Computed values

When CsNC [Amm2] is calculated with MACE-MPA-0 (machine-learned potential), the heat of formation is -0.35 eV atom⁻¹. Measurements on CsNC (Pm-3m) find a formation enthalpy of -121 kJ/mol (298.15 K).

We ran DFT-LDA on Zn5S4Se [R3m, No. 160] and found that its theoretical bandgap is 1.42 eV.

When Ge2VSbTe5 [P3m1, No. 156] (+1% uniaxial strain along [11-20], other dimensions held) is calculated with rev-vdW-DF2, the theoretical bandgap is 0.00 eV.

We ran LAK on rock-salt BaSe [Fm-3m] (remark: without LO-TO splitting) and found that its maximum zone-center phonon frequency (no LO-TO splitting) is 106 cm⁻¹. As measured, it has a highest zone-centre phonon of 100 cm⁻¹ (infrared reflection TO mode).

We ran PET-OMat-S (machine-learned potential) on GdIn [Pm-3m] and found that its atomic volume is 27.5 Å³/atom. As measured, it has a volume of 28.09 Å³/atom (diffraction).

When CeNiSn [P63/mmc, No. 194] (at 1 GPa) is calculated with r2SCAN meta-GGA, the length of lattice vector a is 4.442 Å, the unit cell dimension c is 7.631 Å, the ρ_calc is 8.089 g/cm3, the ⟨dNN⟩ is 2.775 Å, the min. Sn–1NN distance is 2.564 Å and the distance from Sn to its farthest first-shell neighbor is 2.564 Å.

When LaTa3O9 [C2/m, No. 12] (-1% uniaxial strain along [010]) is calculated with GGA-PBEsol, the length of lattice vector a is 16.72 Å, the unit-cell parameter b is 5.486 Å, the unit cell dimension c is 9.704 Å, the ρ_calc is 7.536 g/cm3, the ⟨dNN⟩ is 1.998 Å and the min. O–1NN distance is 1.891 Å.

We ran GGA-PBEsol on CaZn2P2 [P-3m1, No. 164] (-1.5% biaxial strain in the (10-10) plane) and found that its lowest zone-centre optic mode frequency (negative when imaginary) is 90.85 cm⁻¹.

When W3MoO12 [I4mm, No. 107] is calculated with PW91 (remark: doubtful: the gap is so narrow that the bands may be inverted), the reciprocal of the direction-averaged inverse hole effective mass is 1.595 m_0.

We ran r2SCAN meta-GGA on tetragonal HfO2 (remark: doubtful: it includes the strain energy of another functional's geometry) and found that its energy relative to the Pca21 phase is 38.16 meV atom⁻¹.

We ran MACE-MPA-0 (machine-learned potential) on BaMnSb2 [I4/mmm, No. 139] (-0.75% uniaxial strain along [110]) and found that its atomic volume is 30.7 Å³/atom. As measured, unstrained BaMnSb2 (I4/mmm) has a volume of 31.22 Å³/atom (diffraction).

We ran HSE06@PBE on AlB5N6 [P3m1, No. 156] (-2% uniaxial strain along [1-100]) and found that its theoretical bandgap is 4.43 eV.

We ran optB88-vdW on TiS2 [P-3m1] and found that its atomic volume is 19.2 Å³/atom. Experimentally, it has a volume of 19.14 Å³/atom (diffraction).

When CdBe3S3Se [P3m1, No. 156] is calculated with PET-MAD-S 1.6+D3(BJ) (machine-learned potential), the heat of formation is -1.01 eV atom⁻¹.

We ran GGA-PBE on AuCuSn2 [Imm2, No. 44] (+1.5% biaxial strain in the (100) plane) and found that its length of lattice vector a is 4.274 Å, its unit-cell parameter b is 10.86 Å, its unit cell dimension c is 7.550 Å, its ρ_calc is 9.443 g/cm3, its ⟨dNN⟩ is 2.714 Å and its min. Au–1NN distance is 2.713 Å.

When GeZnO2 [P4mm, No. 99] is calculated with PBE0, the theoretical minimum direct energy gap is 3.850 eV.

When a sheet of Ga3TeSeS (+0.75% biaxial strain in its plane) is calculated with GGA-PBE, the electron affinity is 3.78 eV.

When Cd3ZnO4 [P1, No. 1] is calculated with GGA-PBE (remark: doubtful: the cells may differ in a second way, such as a distortion that only some of them made, so their differences needn't come from the stated change), the ρ_calc is 7.388 g/cm3, the ⟨dNN⟩ is 2.153 Å, the length of lattice vector a is 5.767 Å, the unit-cell parameter b is 6.601 Å and the unit cell dimension c is 6.678 Å.

When TaTiSi2 [Cmmm, No. 65] is calculated with GGA-PBE, the atomic volume is 15.4 Å³/atom.

When ZrTa2NbN4 [Cmmm, No. 65] (at 1.5 GPa) is calculated with GGA-PBEsol, the electronic density of states near the Fermi level (within about 0.2 eV) is 0.383 states/eV per atom.

We ran DFT-LDA on CoAl [Pm-3m] (on the lattice of CoSi) (remark: without LO-TO splitting) and found that its maximum zone-center phonon frequency (no LO-TO splitting) is 390 cm⁻¹.

We ran PBE+D3(BJ) on WMoS2Se2 [P3m1, No. 156] (-1% uniaxial strain along [11-20]) and found that its atomic volume is 18.4 Å³/atom.

We ran WC on InN [P63/mmc] and found that its theoretical bandgap is 0.00 eV. Experiment gives InN (wurtzite, P63mc) a band gap of 0.69 eV (0 K).

When Sc2GaIn3N6 [Cm, No. 8] is calculated with GGA-PBEsol, the min. In–1NN distance is 2.250 Å and the distance from In to its farthest first-shell neighbor is 2.433 Å.